* CoW₇ (C2/m): SevenNet-0 (machine-learned potential) (remark: not the ground state) arithmetic mean of the Voigt and Reuss shear moduli 33.60 GPa, modulus of elasticity (Hill average) 97.18 GPa, ν_VRH 0.446, longitudinal wave velocity of the polycrystalline aggregate 4.405 km s⁻¹, transverse sound velocity v_t of the polycrystalline aggregate 1.372 km s⁻¹, Debye temperature (elastic) 186.0 K
* Ag2Sb8O21 (C2/m): r2SCAN meta-GGA D_calc 7.081 g/cc, mean nearest-neighbour (NN) spacing 2.013 angstrom, lattice parameter a 10.93 angstrom, lattice parameter b 6.506 angstrom, lattice constant c 10.22 angstrom, conventional-cell β 99.93 degrees
* PbRh₆Ge (P-6m2), +1.2% biaxial strain in the (0001) plane: GGA-PBE lattice parameter a 5.696 angstrom, lattice constant c 4.411 angstrom, D_calc 12.02 g/cc, mean nearest-neighbour (NN) spacing 2.733 angstrom, shortest Rh–neighbor distance in the first coordination shell 2.709 angstrom, maximum first-shell bond length around rhodium 2.987 angstrom
* AlGaP₂ (P3m1): GGA-PBE mean atomic volume 21.1 Å³/atom
* GaAuS₂ (P-6m2): PBE+D3(BJ) E_f -0.07 eV/atom
* GaCuSSe (Cc), at 8 GPa: r2SCANh calculated E_g 2.08 eV [experimental value: GaCuSSe (I-42d) at ambient pressure: band gap 2.08 eV (experimental value quoted from Samanta)]
* ZnMgSiO₄ (C2/m), -1% uniaxial strain along [010]: r2SCAN meta-GGA maximum first-shell bond length around oxygen 1.660 angstrom, average strain perpendicular to the loading direction 0.371 %
* Sr2Ta2O7 (Fd-3m): GGA-PBE E_f -3.02 eV/atom
* BaCu2SnSe4 (Ama2): HSEsol calculated E_g 1.36 eV [experimental value: band gap 1.72 eV (powder)]
* InGaN2 (P3m1), +1.2% uniaxial strain along [0001]: GGA-PBEsol average strain perpendicular to the loading direction -0.300 %
* wurtzite CdSe: DFT-LDA wavenumber of the lowest-lying optical phonon at the Brillouin zone centre (negative if imaginary) 33.32 cm-1
* In₄B₂NSb₅ (P3m1): GGA-PBEsol density of electronic states g(E) within roughly 0.4 eV on either side of the Fermi level 0.366 states/eV per atom
* LuScLa₂O₆ (P3m1): SevenNet-0 (machine-learned potential) C11 151.3 GPa, C12 160.9 GPa, C13 63.46 GPa, C33 121.4 GPa, C44 41.58 GPa
* Ga₃ScO₆ (Cm), +2% biaxial strain in the (001) plane: r2SCAN meta-GGA (remark: doubtful) orientationally averaged effective hole mass (harmonic average) 2.475 m_e
* FeAu (R-3m): MACE-MPA-0 (machine-learned potential) E_f 0.26 eV/atom
* Ba2RuNbO6 (P4/mmm), at 1.5 GPa: GGA-PBEsol magnetic moment 0.01 Bohr magnetons per atom
* Ga₃NiY (Pnma): GGA-PBE magnetic moment 0.00 Bohr magnetons per atom
* ZnMgO₂ (P-6m2), +1.6% uniaxial strain along [0001], other dimensions held: GW (G0W0@PBEsol) calculated direct band gap 3.704 eV [experimental value: ZnMgO2 (alloy, P63mc): band gap 4.5 eV (film)]
* TiHfPb₂O₆ (Amm2): PW91 E_f -2.44 eV/atom
* MoZn₃N₄ (P2₁): PET-OMAD-S (machine-learned potential) E_f -0.16 eV/atom
* tetragonal WSi₂, +1.2% uniaxial strain along [110]: GGA-PBEsol average strain perpendicular to the loading direction -0.156 %
* Si₃SnC₂ (P321): r2SCAN meta-GGA lattice parameter a 5.960 angstrom, lattice constant c 5.716 angstrom, D_calc 4.287 g/cc, mean nearest-neighbour (NN) spacing 1.923 angstrom
* HfLi₂O₃ (C2/m): mBJ calculated direct band gap 6.557 eV
* Ni₃O₄ (Fd-3m), +2% biaxial strain in the (001) plane: GGA-PBEsol (remark: without LO-TO splitting) highest phonon wavenumber at q = 0 (without LO–TO splitting) 632 cm-1